| Formula | Symmetry | Method | Remark | Average volume per atom [Å3/atom] | expt. |
|---|---|---|---|---|---|
| NbSiC₂ | R3m, No. 160 | PBEsol | - | 12 | - |
| Ti2SiTe6 | C2/m | PBE | - | 28 | - |
| Al₅InWO₁₂ | P1, No. 1 | PBE | - | 10 | - |
| ordered Na₀.₂₅Li₀.₇₅H | Pm-3m, No. 221 | PBEsol | - | 10 | - |
| Ga2Al2N2AsP | P2 | LDA | - | 15 | - |
| NiFe | P-6m2, No. 187 | EAM (force field) | - | 11 | NiFe (P4/mmm): volume = 11.49 Å³/atom (diffraction) |
| NiCuSe₂S₂ | P2/m, No. 10 | PBEsol | - | 17 | - |
| ordered Al₀.₇₅Ga₀.₂₅N | Pm-3m, No. 221 | MS2 | - | 9 | - |
| ZrMoN₂ | P-6m2, No. 187 | PET-MAD-S 1.6 (machine-learned potential) | - | 11 | - |
| Sr₃AlN₃ | P6₃/m, No. 176 | PET-OMat-S+D3(BJ) (machine-learned potential) | - | 19 | - |
| β-silver(I) telluride | - | PBEsol | - | 22 | volume = 22.58 Å³/atom (295 K, diffraction) |
| ZrSeTe | P-3m1 | LDA | - | 26 | - |
| ordered In₀.₇₅Ga₀.₂₅Se₀.₇₅S₀.₂₅ | Pm, No. 6 | PET-OMat-S+D3(BJ) (machine-learned potential) | - | 27 | - |
| HfTiN2 | P4/mmm | SevenNet-l3i5 (machine-learned potential) | - | 11 | - |
| nickel monosilicide | Pmmn, No. 59 | MACE-MPA-0 (machine-learned potential) | doubtful: it relaxed to a cell whose proportions differ from the given one's by over 8% | 12 | NiSi (Pnma): volume = 12.09 Å³/atom (diffraction) |
| AlGaAsN | Pmm2, No. 25 | PBE | - | 17 | - |
| In₂AlBP₄ | Cm, No. 8 | PET-OMat-S (machine-learned potential) | - | 21 | - |
| InGaAl₂PN₃ | Pm, No. 6 | MACE-MPA-0 (machine-learned potential) | - | 16 | - |
| 3C-germanium carbide | - | PET-OMAD-S (machine-learned potential) | - | 12 | - |
| ordered Sn₀.₂₅Si₀.₇₅ | Cm, No. 8 | RPBE | - | 25 | - |
| RuNiSi₄ | P4/mmm, No. 123 | PBEsol | - | 14 | - |
| Sc₄SbAs₃Se₈Te₄ | R3m, No. 160 | PBE+D3(BJ) | - | 25 | - |
| In₂GaSb₂As | Cm, No. 8 | MACE-MPA-0+D3(BJ) (machine-learned potential) | - | 31 | - |
| Cu3VSe4 | P-43m | PET-MAD-S 1.6 (machine-learned potential) | - | 22 | - |